Within r2SCAN+rVV10, Ti6W3Hg (space group R3m) (remark: the magnetic order is undecided) is found to have a magnetic moment per atom of 0.00 μB/atom.
Sc2PdSi3 (space group Fmmm) was studied in r²SCAN, where its volumetric mass density equals 4.51 g/cm^3, its decomposition energy (negative if stable) equals 40 meV per atom, its E_coh equals 5.16 eV/atom and its DOS at the Fermi level equals 0.45 per eV per atom.
CdSc2S4 (space group Fd-3m) was studied in r2SCAN+rVV10, where its atomic volume equals 22.1 Å³ per atom.
Gd2Hf4O11 (space group Cm) was studied in r2SCAN, with HSE06's ε∞, where its εs equals 19.8.
Within HSE, Si2Te3 (space group P6122) is found to have an atomic volume of 38.4 Å³ per atom.
Zn5OS4 (space group I-4) was studied in DD-RSH-CAM with spin-orbit coupling, where its calculated band gap equals 3.62 eV.
The (010) facet of KMoOCl5 (space group C2/m) was studied in r2SCAN+rVV10, where its surface energy γ equals 0.14 J m⁻².
beta-AgAlO2 was studied in HSE, where its calculated band gap equals 2.39 eV. Measurements on it find a band gap of 2.95 eV (powder).
Within r²SCAN, the (001) facet of Sr2Sb2O5 (space group P2_1/m) is found to have an E_vac − E_VBM of 5.22 eV.
Sc3Cu3Sb4 (space group I-43d) (temperature: 300, bands: hse06, carriers: holes, doping: 19) was studied in perturbation theory (r2SCAN), where its AMSET input high-frequency relative permittivity equals 29.5.
The (010) facet of brownmillerite-type Ca2Al2O5 was studied in r²SCAN, where its surface energy γ equals 1.62 J m⁻².
AlSi2ON3 (space group P2_1/m) was studied in HSE, where its calculated band gap equals 5.22 eV. Experiment gives AlSi2ON3 (beta-sialon, P63/m) a band gap of 6.2 eV (ceramic).
K3Co8Te8 (space group P4/mmm) was studied in r²SCAN (remark: the magnetic order is undecided), where its maximum local magnetic moment equals 2.05 Bohr magnetons, its spontaneous magnetization equals 0.00 T, its Fermi-level spin polarization magnitude equals 0.00 % and its FM stabilisation energy against the most favourable competing order equals -21 meV per magnetic atom.
MnRu4Ga2Ge6 (space group I4_122) (double counting: fixed, bands: r2scan, kelvin: 600) was studied in r2SCAN+DMFT at 600 K with a fixed double counting, paramagnetic, with an assumed rate for phonons, where its dc resistivity ρ at T = 600 K (DMFT) equals 554 μΩ·cm.
Within HSE06, of the electrons alone, at long wavelengths, AgThNb2O3N3 (space group R3) is found to have an optical anisotropy Δn of 0.440 and a refractive index n of 2.819.
Within r²SCAN, the (310) facet of Sc3AgN (space group Pm-3m) is found to have a surface energy γ of 1.57 J m⁻².
Within Boltzmann equation in PET-MAD, on a structure that the potential relaxed and DFT didn't, Rb2Pb2O3 (space group I2_13) (temperature: 300) is found to have a direction-averaged lattice thermal conductivity at room temperature from the phonon BTE with a machine-learning interatomic potential of 0.83 W/mK, a highest principal lattice thermal conductivity at room temperature from the Peierls–Boltzmann equation with a machine-learned force field of 0.83 W/mK, a smallest principal value of the MLIP-based BTE lattice thermal conductivity tensor at room temperature of 0.83 W/mK, a κph anisotropy ratio (max/min, 300 K, MLFF + BTE) of 1.00, a directionally averaged lattice thermal conductivity κL of the isotopically pure crystal at room temperature from the phonon BTE with an ML potential of 0.83 W/mK and a mean relative phonon linewidth at room temperature (BTE, machine-learning potential) of 7.27 %.
Within HSE, Ag2Hg5GeS8 (space group I-4m2) is found to have a calculated minimum direct band gap of 0.68 eV.
Within phonons at Γ and the response to a field (r2SCAN+rVV10), CuAuAs2Te2 (space group Cc) (temperature: 600, bands: hse06, carriers: electrons, doping: 19) is found to have a static permittivity entered in the AMSET transport calculation of 30.4 and a ħω_po of 13 meV.
Within r²SCAN, the (100) facet of Hf3Au4Sn4 (space group I-42m) is found to have a surface energy γ of 1.41 J m⁻².
Within r²SCAN, CoAlO3 (space group R3c) is found to have an ε_elec from r2SCAN of 6.71.
Within HSE06+D3, Cd2ZnO3 (space group Cmc21) is found to have a HSE06 maximum zone-center phonon frequency without the non-analytical term correction of 549 cm-1, a HSE06 intensity of the strongest IR band as a share of the total IR intensity of 31 %, an integrated molar absorption coefficient of the strongest IR line at the HSE06 level of 978 km/mol per formula unit and a volume-normalized sum of all IR mode intensities calculated with HSE06 of 37.19 km/mol per Å³.
wurtzite GaSb (gap: G0W0, wavelength: 365, period: 100, width: 30, height: 150) was studied in Meep, on r2SCAN with the gap of G₀W₀@r2SCAN, where its extinction ratio of the wire-grid polariser at a wavelength of 365 nm equals 51.9 dB and its WGP transmission T (λ = 365 nm) equals 54 %.
The (10-10) facet of wurtzite AlSb was studied in r2SCAN+rVV10, where its surface energy γ equals 0.67 J m⁻².